Calculated properties

| Formula | Symmetry | Case | Method | Remark | Result | measured |
|---|---|---|---|---|---|---|
| InGaAl2O6 (indium gallium aluminum oxide) | R3m, No. 160 | - | r²SCAN+D3(BJ) | - | average electron effective mass 0.33 m₀ | - |
| Y2SnC | R-3m | - | DFT-r2SCAN | - | a 3.633 Å; cell length c 23.59 Å; density 5.701 g/cc; average distance from each atom to its closest neighbor 2.701 Å | - |
| Rb2AuF5 (rubidium gold fluoride) | P4/mmm, No. 123 | - | DFT-r2SCAN | doubtful: two programs disagree under PBEsol | computed smallest direct gap 0.650 eV | - |
| CuTiP2 (copper titanium phosphide) | P4/nmm, No. 129 | at the lattice parameters of CuZrP2 | DFT-r2SCAN | - | electron-phonon resistivity at 300 K 45.2 uOhm cm | - |
| Cu | Fm-3m | - | DFT-r2SCAN | - | average volume per atom 11.4 Å^3/atom | volume 11.81 Å³/atom (diffraction) |
| Ba4SeTe3 | Cmmm, No. 65 | (001) plane strained biaxially by -0.8% | DFT-PBEsol | without LO-TO splitting | ω_max(Γ) 124 cm⁻¹ | - |
| Sr2PdPtH8 (strontium palladium platinum hydride) | C2/m, No. 12 | - | PET-MAD-S 1.6 (machine-learned potential) | - | arithmetic mean of the Voigt and Reuss shear moduli 16.49 GPa; VRH-averaged elastic modulus E 43.52 GPa; Poisson's ratio (Hill) 0.320; polycrystalline longitudinal elastic wave velocity vl 3.371 km s⁻¹; speed of sound (shear waves, polycrystal) 1.735 km s⁻¹; Debye temperature ΘD from the average sound velocity 250.9 K | - |
| intermetallic AuRh | P-6m2, No. 187 | - | DFT-PBEsol | - | average volume per atom 15.3 Å^3/atom | - |
| barium nickelate (BaNiO3) | P63mc, No. 186 | +2.4% [1-100] uniaxial strain, lateral dimensions fixed | DFT-PBEsol | doubtful: the cells may differ in a second way, such as a distortion that only some of them made, so their differences needn't come from the stated change | lowest q = 0 optical phonon frequency ν_opt (minus sign if imaginary) -36.01 cm⁻¹; relative permittivity εr (electronic contribution, averaged over directions) 6.213 | - |
| Sc2AlN | P63/mmc | - | DFT-PBEsol | - | elastic modulus C33 230.3 GPa; elastic modulus C44 74.72 GPa; Poisson's ratio (Hill) 0.215; polycrystalline longitudinal elastic wave velocity vl 7.947 km s⁻¹; speed of sound (shear waves, polycrystal) 4.790 km s⁻¹; Debye temperature ΘD from the average sound velocity 628.4 K | - |
| intermetallic LiScPtSn | F-43m, No. 216 | (001) plane strained biaxially by +2% | HSEsol | - | computed electronic band gap 0.99 eV | - |
| CuPt-ordered InAlP2 | R3m, No. 160 | -3% equibiaxial strain in (0001), other strain components zero | DFT-PBEsol | - | lowest q = 0 optical phonon frequency ν_opt (minus sign if imaginary) 65.07 cm⁻¹ | - |
| Cd2HgZnSe4 (cadmium mercury zinc selenide) | Cm, No. 8 | - | DFT-HSE06 | - | computed electronic band gap 1.09 eV | - |
| V2Rh3 | Immm | at 8 GPa | DFT-HSE06 | - | electronic DOS in a window of about ±0.2 eV centered on the Fermi energy 0.661 states/eV per atom | - |
| LiAgGa2Se4 (lithium silver gallium selenide) | I-42m, No. 121 | at the lattice parameters of LiAgGa2S4 | DFT (LDA) | - | computed smallest direct gap 1.229 eV | unstrained Li0.5Ag0.5GaSe2 (alloy, I-42d): band gap 2.2 eV |
| In3Al2P5 (indium aluminum phosphide) | I-4m2, No. 119 | - | DFT-r2SCAN | without LO-TO splitting | ω_max(Γ) 431 cm⁻¹ | - |
| intermetallic Fe5Ni | P4/mmm, No. 123 | +1.5% uniaxial deformation along [001] | DFT-r2SCAN | not the ground state | a 2.462 Å; cell length c 11.70 Å; density 7.919 g/cc; average distance from each atom to its closest neighbor 2.462 Å; distance from nickel to the closest atom in its first coordination shell 2.462 Å; longest Ni–neighbour distance in the first coordination sphere 2.513 Å | - |
| Al5Sb3Se3 | Pmm2, No. 25 | - | DFT-PBEsol | - | bulk modulus K 35 GPa | - |
| SiGe | P-3m1, No. 164 | - | DFT (LDA) | - | formation enthalpy 0.03 eV per atom | - |
| Ba3Mg3AsP2H3 | R3, No. 146 | - | DFT-HSE06 | - | formation enthalpy -0.92 eV per atom | - |
| intermetallic Ta3Ru | P4/mmm, No. 123 | - | DFT-r2SCAN | - | elastic modulus C13 171.6 GPa; elastic modulus C33 343.5 GPa; elastic modulus C44 111.9 GPa; Poisson's ratio (Hill) 0.320; polycrystalline longitudinal elastic wave velocity vl 4.832 km s⁻¹; speed of sound (shear waves, polycrystal) 2.485 km s⁻¹ | - |
| silver aluminum disulfide (AgAlS2) | R-3m, No. 166 | - | DFT-r2SCAN | without LO-TO splitting | ω_max(Γ) 463 cm⁻¹ | - |
| NaCl-type magnesium selenide | - | strained +5.4% in shear between [110] and [001] | PBEsol+D3 | - | lowest q = 0 optical phonon frequency ν_opt (minus sign if imaginary) 195.4 cm⁻¹ | - |
| intermetallic Ni5Al3 | Im-3m, No. 229 | - | MACE-MPA-0 (machine-learned potential) | - | formation enthalpy -0.53 eV per atom | - |